Calculated properties

Al₂PdRu (space group Fm3̄m, #225), in the Hf₂RuPd lattice | DFT-PBEsol (remark: doubtful) | ⟨vF⟩: 4.264 10⁵ m/s
YScCd (space group I4mm) | DFT-PBEsol | C13: 55.88 GPa | C33: 66.97 GPa | C44: 38.08 GPa | Drude ħω_p (rms average over x, y and z): 2.931 eV | intraband plasma energy for polarisation parallel to the basal plane: 3.289 eV | ωp ∥ c: 2.032 eV
MgS₃Zn₂ (space group I4̄m2, #119), external pressure of 3 GPa | hybrid DFT (HSE06) | calculated minimum direct band gap: 3.859 eV
Ag₂PtZn (space group P6̄m2, #187) | DFT (r2SCAN) | density of states within about 0.2 eV of the Fermi energy: 0.337 states/eV per atom | ⟨vF⟩: 8.948 10⁵ m/s | Drude ħω_p (rms average over x, y and z): 7.165 eV | intraband plasma energy for polarisation parallel to the basal plane: 7.916 eV | ωp ∥ c: 5.356 eV | bulk resistivity × MFP, directional mean: 9.442 10⁻¹⁶ Ω m²
Al₄As₃Bi (space group P4̄3m, #215) | DFT (r2SCAN) | average volume per atom: 25.0 A^3/atom
YZn3Al4 (space group P4/mmm) | hybrid DFT (HSE06) | calculated energy gap: 0.00 eV
ordered CdSe₀.₅Te₀.₅ (space group I4̄2d, #122), external pressure of 1.5 GPa | DFT (r2SCAN) (remark: without LO-TO splitting) | highest Γ-point phonon frequency: 189 cm^-1
LuNaO₂ (space group I4₁/amd, #141) | PET-OMat-S (machine-learned potential) | average volume per atom: 12.9 A^3/atom
AuH₂Li (space group R3̄m, #166), uniaxial [112̄0] strain of -1% | hybrid DFT (HSE06) | calculated minimum direct band gap: 1.179 eV | total energy per atom referenced to zero strain: 0.159 meV/atom | uniaxial stress (+ tensile, − compressive): -0.469 GPa
As₄NiPt (space group P2₁/c, #14) | SevenNet-l3i5 (machine-learned potential) | ΔHf: -0.40 eV per atom
ScGeSb (space group P4/nmm) | vdW-DF-cx | ΔHf: -0.58 eV per atom
AsB₃PSb (space group P3m1, #156) | hybrid DFT (HSE06) | me*: 0.29 mₑ
Mg6SnO8 (space group Fm-3m) | DFT (r2SCAN) | mass density: 4.191 g/cm3 | average distance from each atom to its closest neighbor: 2.091 Å | unit-cell edge length a: 8.537 Å | mean bond length between the Mg site and its 6 nearest neighbours: 2.136 Å
AcKSe₂ (space group R3̄m, #166), in the AcTlSe₂ lattice | DFT-PBEsol | static k value: 11.6
BaFNaSe (space group P4/nmm, #129) | DFT-PBEsol | static k value: 11.4
Hf₂SSe₅Zr (space group Cm, #8), biaxially strained by -1% in the (001) plane | r2SCAN+D3(BJ) | calculated energy gap: 0.70 eV
ordered Rb₀.₅Li₀.₅HI₂ (space group I222, #23) | DFT-PBEsol (remark: without LO-TO splitting) | highest Γ-point phonon frequency: 922 cm^-1
Al₂As₂InP (space group Immm, #71) | DFT-PBEsol | lowest Γ-point phonon frequency excluding acoustic modes (imaginary reported as negative): 82.05 cm^-1
Co4Al3Ge (space group P4/mmm) | DFT (r2SCAN) | density of states within about 0.2 eV of the Fermi energy: 0.338 states/eV per atom | spin polarisation near the Fermi level: 55.65 % | largest atomic spin magnetic moment: 0.792 μB
AgGe₂IrSr (space group I4̄m2, #119) | hybrid DFT (HSE06) | calculated energy gap: 0.00 eV
ordered V₂In₀.₅Al₀.₅C (space group P6̄m2, #187) | DFT-PBEsol | bulk modulus K: 176 GPa
Ag₂GeS₂Se (space group Cmc2₁, #36) | hybrid DFT (HSE06) | unit-cell edge length a: 12.04 Å | b-axis lattice constant: 7.149 Å | lattice constant c: 6.656 Å | mass density: 5.004 g/cm3 | average distance from each atom to its closest neighbor: 2.342 Å | mean bond length at the Se site for 4-fold coordination: 2.591 Å
AuBa₂P (space group Fm3̄m, #225), biaxially strained by +1.5% in the (111) plane | DFT-PBEsol | lowest Γ-point phonon frequency excluding acoustic modes (imaginary reported as negative): 58.14 cm^-1
BeSnPAs (space group I212121) | HSE03 | calculated energy gap: 1.21 eV
Al₄NiSi (space group P4/mmm, #123) | DFT (r2SCAN) | unit-cell edge length a: 4.028 Å | lattice constant c: 6.010 Å | mass density: 3.316 g/cm3 | average distance from each atom to its closest neighbor: 2.453 Å
HfO₆Pt₂ (space group P3̄1m, #162) | DFT-PBEsol | lowest Γ-point phonon frequency excluding acoustic modes (imaginary reported as negative): 153.3 cm^-1 | mean high-frequency relative permittivity: 7.981 | direction-averaged n(0): 2.825 | refractive index difference ne − no: -0.328
K2TeCl4I2 (space group I4/mmm), at 4.5 GPa | DFT (r2SCAN) | calculated minimum direct band gap: 2.196 eV
Hf2Rh2AsP (space group P-4m2) | DFT-PBEsol | lowest Γ-point phonon frequency excluding acoustic modes (imaginary reported as negative): 113.2 cm^-1
indium(III) nitride (space group F4̄3m, #216), biaxially strained by +1.2% in the (001) plane | PET-OMAD-S+D3(BJ) (machine-learned potential) | mean phonon thermal conductivity κph at a temperature of 300 K: 100.6 W/(m·K) | phonon thermal conductivity κph in the plane normal to c at 300 K: 101.0 W/(m·K) | c-axis lattice thermal conductivity at 300 K: 99.80 W/(m·K) | direction-averaged lattice contribution to the thermal conductivity at 300 K with every element isotopically pure: 101.6 W/(m·K) [expt.: unstrained InN (P63mc): thermal conductivity = 120 W/(m K) (295 K)]
LiNaSbTl (space group R3m, #160) | PET-OMat-S (machine-learned potential) | average volume per atom: 28.9 A^3/atom
Cd₂PbS₂Se (space group Cmc2₁, #36) | DFT (r2SCAN) (remark: without LO-TO splitting) | highest Γ-point phonon frequency: 287 cm^-1
ordered Cs₀.₅K₁.₅AuBi (space group Pm, #6) | AM05 | average volume per atom: 37.9 A^3/atom